Computed values

As1 Cu1 Te1 (space group Pnma, #62)
functional: HSE06 with spin-orbit coupling
theoretical energy gap: 0.00 eV

melilite-type Gd2Be2GeO7
functional: PBEsol ΔSCF, scaled to measurement
estimated lowest 4f→5d absorption energy of Ce³⁺: 3.32 eV